{"formula": "Zr2TaRh", "sg": "P4/mmm", "xc": "PET-OMat-S (machine-learned potential)", "minimum optical phonon frequency ω_min at the Γ point (imaginary modes negative) [cm⁻¹]": 107.9}
{"formula": "MoRuAu", "sg": "I4mm", "xc": "optB88-vdW", "volume per atom [Å³/atom]": 16.1}
{"formula": "TaNb2Mo", "sg": "Immm", "case": "at the lattice parameters of HfNb2Mo", "xc": "AM05", "DOS near E_F (about ±0.2 eV) [states/eV per atom]": 1.012, "average Fermi velocity [10⁵ m/s]": 4.458}
{"formula": "Na2CuAg3Cl6", "sg": "C2", "case": "biaxially strained by -3.6% in the (100) plane, cell otherwise fixed", "xc": "DFT (PBEsol)", "remark": "doubtful", "shortest Na–neighbor distance in the first coordination shell [Å]": 2.655}
{"formula": "Li2PdH4", "sg": "I4/mmm", "xc": "DFT (PBEsol)", "m_e* [mₑ]": 0.33}
{"formula": "Cu2NiSiO4", "sg": "P2/m", "xc": "hybrid DFT (HSE06)", "net magnetic moment μ [μB per atom]": 0.25}
{"formula": "Zn3Te2Cl2", "sg": "I213", "xc": "DFT (PBEsol)", "C44 [GPa]": 18.95, "Poisson's ratio (Hill)": 0.368}
{"formula": "Pb4HgSTe4", "sg": "R3m", "xc": "rVV10", "hole effective mass (harmonic mean over directions) [mₑ]": 0.180}
{"formula": "LaAuAl", "sg": "P-62m", "xc": "r2SCAN+rVV10+SOC", "volume per atom [Å³/atom]": 22.9}
{"formula": "CdBi2Te2Se2", "sg": "C2", "xc": "DFT-LDA", "remark": "doubtful: it includes the strain energy of another functional's geometry", "enthalpy of formation [eV atom⁻¹]": -0.17}
{"formula": "In3AlP2Sb2", "sg": "Pmm2", "case": "at the lattice parameters of In3AlP2As2", "xc": "HSE12s", "calculated energy gap [eV]": 1.13}
{"formula": "MnTiF6", "sg": "Fm-3m", "case": "under uniaxial strain of +1% in the [111] direction", "xc": "DFT (r2SCAN)", "net magnetic moment μ [μB per atom]": 0.62}
{"formula": "Ga5Al3N6As2", "sg": "P3m1", "xc": "DFT (r2SCAN)", "DOS near E_F (about ±0.4 eV) [states/eV per atom]": 0.089}
{"formula": "cubic SnO2", "sg": "Pa-3", "case": "under uniaxial strain of -0.5% in the [111] direction", "xc": "DFT (PBEsol)", "minimum optical phonon frequency ω_min at the Γ point (imaginary modes negative) [cm⁻¹]": 93.02}
{"formula": "MgWO4", "sg": "Cmcm", "xc": "DFT (PBEsol)", "calculated direct gap E_g,dir [eV]": 4.773, "expt.": "MgWO4 (P2/c): optical gap = 4.17 eV (at an unstated temperature, by ultraviolet–visible spectroscopy, on a sample made by solid-state reaction)"}
{"formula": "hexagonal close-packed Re", "xc": "SG4", "volume per atom [Å³/atom]": 14.6, "expt.": "volume = 14.71 Å³/atom (diffraction)"}